Simulation summary

DD-r2SCANH gives Sr substituting for Ba (9-fold site) in BaGe2 (Pnma) (1 in 16) a theoretical widest gap in the density of states around E_F of 1.167 eV and a theoretical highest occupied to lowest unoccupied eigenvalue gap of 1.167 eV. In the lab, undoped BaGe2 (orthorhombic, Pnma) shows a band gap of 1.0 eV.
GGA-PBEsol gives Cd₆SSe₅ (No. 157) a bulk modulus K of 54 GPa.
HISS predicts that the (112̄0) face of ZnSe (No. 160) (10.0 Å thick film) (remark: doubtful: it includes the strain energy of another functional's geometry) has a surface formation energy of 0.40 J/m2. In the lab, ZnSe (F-43m) shows a surface energy of 0.6 J/m² ((110) face, fracture energy, fracture experiments).
WC gives a N-on-O substitution (6-fold site) in BiSr₂RbO₅ (No. 71) (1 in every 20 substituted) a theoretical widest gap in the density of states around E_F of 0.541 eV and a theoretical highest occupied to lowest unoccupied eigenvalue gap of 0.541 eV.
HSE12s predicts that a neutral Te-on-Ti antisite in TiMoSe3Te (P3m1) (24-atom cell) has a DOS within ~0.4 eV of E_F of 0.156 states/eV per atom.
LDA predicts that a (110)-oriented slab of Ni₄Pd (approximately 8 Å thick, {210} in cubic notation) has a theoretical E_g of 0.00 eV.
rMS-RPBEl predicts that Sn₂SiGeTe₆ (No. 157) (remark: doubtful: it includes the strain energy of another functional's geometry) has a formation enthalpy of -0.13 eV/atom.
LDA predicts that a (100)-oriented slab of CuPt₂Hf (~8 Å thick ({110} of the parent tetragonal lattice)) has a theoretical E_g of 0.00 eV.
HSE03 predicts that the (100) face of SnPb₄Te₅ (No. 71) (6.8 Å thick film) (remark: doubtful: the gap is so narrow that the bands may be crossed or inverted) has a theoretical E_g of 0.06 eV. When Pb0.8Sn0.2Te (alloy, Fm-3m) is measured, the band gap is 0.21 eV (300 K, p-type, near-surface region, from extrapolation of capacitance curve, electrolyte capacitance-voltage).
r2SCAN+rVV10 gives the (100) face of CoFeLaB₂ (No. 119) (7.3 Å thick film) a DOS within ~0.2 eV of E_F of 0.558 states/eV per atom.
DD-r2SCANH gives ZnCdS₂ (No. 25) a theoretical widest gap in the density of states around E_F of 2.856 eV and a theoretical highest occupied to lowest unoccupied eigenvalue gap of 2.856 eV.
vdW-DF-C09 predicts that Tl₃Ca (No. 221) has a theoretical E_g of 0.00 eV. As measured, it has a band gap of 0 eV (a metal, no gap).
HSE predicts that the (001) face of Ir₄BaSi₄ (No. 87) (6.1 Å thick film) has a theoretical E_g of 0.00 eV.
r²SCAN predicts that the (110) surface of TaNb3Ru4 (P4/mmm) (6.4 Å film) has a surface formation energy of 2.47 J/m2.
GGA-PBEsol gives a neutral Cd-site vacancy (site 3 of 3) in Zn₂Cd₃Se₄Te (No. 8) (relative to the pure elements, supercell of 30 atoms) a formation enthalpy of 1.59 eV.
HSE gives a neutral O-site vacancy (site 3 of 3) in MnSr₂Ge₂O₇ (No. 113) (cell size N_atoms = 48) a theoretical widest gap in the density of states around E_F of 3.181 eV, a theoretical highest occupied to lowest unoccupied eigenvalue gap of 3.181 eV, a total magnetic moment per cell of 20 μB and a highest spin moment of any atom of 4.278 μB. In the lab, undoped MnSr2Ge2O7 (P-421m) shows a band gap of 3.5 eV (powder, diffuse reflectance).